First-principles data

## ordered NbSe1.5Te0.5 (space group P-6m2)
rMS-RPBEl results
remark: doubtful: it includes the strain energy of another functional's geometry
enthalpy of formation: -0.69 eV per atom

## CaBiTe3 (space group C2/m)
PET-OMAD-S (machine-learned potential) results
remark: doubtful: it relaxed to a cell whose proportions differ from the given one's by over 8%
softest optical mode frequency at q = 0 (negative if unstable): 31.35 1/cm

## HNZn2 (space group R-3m)
DFT-r2SCAN results
near-Fermi-level density of states (DOS, window half-width ≈ 0.2 eV): 0.116 states/eV per atom

## SiH3I (space group Pmn21), at 3 GPa
r2SCAN+D3(BJ) results
volume per atom: 15.5 Å^3/atom
observed: SiH3I (P21/c) at ambient pressure: volume 19.59 Å³/atom (diffraction)

## Ag2MgSe4Si (space group I-42m)
PBEsol+D3(BJ)-ATM results
enthalpy of formation: -0.41 eV per atom

## La2Ni2I (space group P-6m2)
DFT-HSE06 results
theoretical electronic band gap: 0.00 eV

## AlAs3Ga4N2 (space group R3m)
r2SCAN+SOC results
enthalpy of formation: -0.25 eV per atom

## ZnY2ScN (space group P4/mmm)
PET-OMAD-S (machine-learned potential) results
remark: without LO-TO splitting
highest optical phonon frequency at Γ: 459 1/cm